Simulation summary

CdSn₅Te₆ (C2/m, no. 12), +3% (001) biaxial strain
functional: BEEF-vdW
volume: 34.3 Å³ per atom

TaNi₃ (P6₃/mmc, no. 194)
functional: SevenNet-0 (machine-learned potential)
volume: 12.3 Å³ per atom
measured: TaNi3 (Pmmn): volume 12.22 Å³/atom (diffraction)

Ga₂SSe₂ (C2/m, no. 12)
functional: PET-MAD-S 1.6 (machine-learned potential)
volume: 21.8 Å³ per atom

C₁₂H₁₂P₂S₂ (P1̄, no. 2), at 3 GPa
functional: rVV10
volume: 9.6 Å³ per atom

La₂Pd₂ZnCd (P3̄m1, no. 164)
functional: DFT (PBEsol)
volume: 22.5 Å³ per atom

Nb2WReS8 (Pmm2)
functional: r2SCAN+rVV10
volume: 18.6 Å³ per atom

CoSn₂ (I4/mcm, no. 140), +0.8% (100) biaxial strain
functional: DFT (PBEsol)
volume: 17.9 Å³ per atom
measured: unstrained CoSn2 (I4/mcm): volume 18.42 Å³/atom (diffraction)

TaNb2W4Ti (R-3m)
functional: DFT (r2SCAN)
volume: 16.6 Å³ per atom

ordered Co₃Al₂.₅Ga₁.₅ (Pm, no. 6), Pm-ordered, unlike-pair fraction 50%
functional: DFT (PBEsol)
volume: 12.6 Å³ per atom

Pd₅PbAs (P4/mmm, no. 123)
functional: DFT (r2SCAN)
volume: 16.8 Å³ per atom

CsNa₂Bi (R3̄m, no. 166)
functional: HSEsol
volume: 38.7 Å³ per atom

Cu₂Ge₃Se₅ (R3̄m, no. 166)
functional: DFT (r2SCAN)
volume: 19.4 Å³ per atom

Cd2ZnSe2Te (P3m1)
functional: DFT (LDA)
volume: 27.0 Å³ per atom

Hg3PbTe4 (Pm-3m)
functional: TM
volume: 28.9 Å³ per atom

RbSc₅Te₈ (C2/m, no. 12), uniaxial strain ε = -1% along [100]
functional: MACE-MPA-0+D3(BJ) (machine-learned potential)
volume: 30.1 Å³ per atom

C₁₆H₂₈N₂O₂Zn (C2, no. 5)
functional: rVV10
volume: 8.5 Å³ per atom
measured: volume 8.84 Å³/atom (110 K, diffraction)

Cu₂CdGeS₃Te (Cm, no. 8)
functional: MACE-MPA-0 (machine-learned potential)
volume: 22.5 Å³ per atom

KVN2 (Fd-3m)
functional: hybrid DFT (HSE06)
volume: 17.1 Å³ per atom

Ta4SnC2As (P-6m2), +2.4% biaxial strain in the (0001) plane
functional: DFT (LDA)
volume: 14.7 Å³ per atom

ordered Ga₀.₅Al₀.₅N (Pca2₁, no. 29)
functional: DFT (LDA)
volume: 10.7 Å³ per atom

ZnTl3AsSe4 (P1)
functional: hybrid DFT (HSE06)
volume: 29.4 Å³ per atom

TaV₃Pd₄ (Amm2, no. 38)
functional: DFT (PBEsol)
volume: 14.4 Å³ per atom

InZrN₂ (R3̄m, no. 166)
functional: DFT (r2SCAN)
volume: 12.6 Å³ per atom

infinite-layer GdNiO₂, at 8 GPa
functional: DFT (PBEsol)
volume: 11.0 Å³ per atom